Crystal; Symmetry; Case; Method; Result; measured
trigonal TiSi₃C₄; #156; neutral carbon-site vacancy (VC) (site 3 of 4), relative to the pure elements, supercell of 32 atoms; SevenNet-0 (machine-learned potential); formation energy E_f 2.6 eV; -
HfZr2Se6; R-3; sheet, 1 layer; LDA; conduction band minimum below the vacuum level 5.4 eV; -
(11-20) rhombohedral LiYS₂ surface; #166; 3.9 Å thick; PBEsol; conduction band minimum below the vacuum level 2.6 eV; -
CaCu5-type SrPt₅; -; -; PBE; "length of lattice vector a 5.480 Å; length of lattice vector c 4.404 Å; crystallographic density D_x 15.41 g/cc; average nearest-neighbor distance ⟨d_NN⟩ 2.787 Å; mean bond length at the Sr site for 18-fold coordination 3.398 Å"; a = 5.397, c = 4.364 Å (diffraction), density = 16.14 g/cm³ (Cu5Ca type)